First-principles data

a search for surface states (r2SCAN) predicts that ordered Sc₀.₅Al₀.₅N (No. 26) (remark: may differ on a face or cut of like energy) has a computed semilocal surface band gap of 2.45 eV. r²SCAN gives Ca₂NiAlO₅ (No. 46) a bulk modulus of 147 GPa. Experimentally, Ni2MnGa (14M martensite) has a saturation magnetisation of 0.603 T (nominal composition). Experimentally, Ni2MnGa (Fm-3m) has an ordered moment of 3.05 μB (for Mn, 220 K, powder neutron diffraction). r²SCAN predicts that Ni₂MnGa (No. 123) has a largest atomic moment of 3.64 μB, a magnetisation of 1.14 T, a size of the spin polarisation at Fermi level of 15 % and a lead of parallel spins over the best other order of 41 meV per magnetic atom. r²SCAN gives Sc₃₁InO₃₂(O₂)₁₆ (No. 8) a volume of 11 Å³ per atom. Experiment gives BaAu2P4 (Fddd) a volume of 22.54 Å³/atom (293 K, diffraction). r²SCAN gives BaAu2P4 (Fddd) a volume of 23 Å³ per atom. r²SCAN predicts that a Fe interstitial defect in tetragonal Nb₃Si has a binding energy of one added Fe atom of -2.38 eV, a volume that one added Fe atom takes up of 12.1 Å³ and a change of the cell's net moment with one Fe atom added of 0.94 μB. r2SCAN+rVV10 predicts that Hf₃O (No. 167) has a magnetic moment of 0.0 μB per atom. r²SCAN predicts that the Bi₁₂NiIn₃O₂₈ (010) surface (No. 1) (remark: may be polar) has a surface energy of 0.6 J/m².